Calculated properties

| Crystal | Space group | Case | Method | Result | lab value |
|---|---|---|---|---|---|
| CSi3 | R3m | B substituting for Si (next to 1 C), 1 in 21 | SevenNet-l3i5 (machine-learned potential) | energy of substitution -0.67 eV | - |
| Bi4S3Te3 | P-1 | neutral Bi-on-Te antisite (6-fold site), 30-atom cell | hybrid DFT (HSE06) | calculated max. energy gap near EF 0.337 eV; calculated gap between the highest occupied and lowest unoccupied levels 0.000 eV | undoped Bi2Te1.5S1.5 (alloy, R-3m): band gap = 0.2 eV (ARPES at 10-80 K) |
| Al3YP3N | Cm | - | DFT (PBE) | conduction-band effective mass 0.49 mₑ | - |
| BiSbTe3 | Cm | atomically thin sheet, 1 ML | SevenNet-0+D3(BJ) (machine-learned potential) | cleavage energy Ecl 0.42 J/m² | - |
| Pb5Se4Te | R-3m | (11-20) surface plane, 8.7 Å thick film | DFT (PBEsol) | average nearest-neighbor distance ⟨dNN⟩ 2.876 angstrom; film thickness (nucleus to nucleus) 7.011 angstrom; min. internuclear distance 2.850 angstrom | - |
| Al2InP2As | P3m1 | (11-20) surface plane, 4.0 Å thick film | DFT (PBEsol) | calculated band-gap energy 1.96 eV | - |
| intermetallic NbIr3 | Pm-3m | (111) surface plane, 6.8 Å thick film | DFT (PBE) | surface energy per unit area 2.59 J/m² | - |
| Sn2GeSeTe2 | P3m1 | (11-20) surface, 8.7 Å film | DFT (PBEsol) | electron affinity (EA) 4.08 eV | - |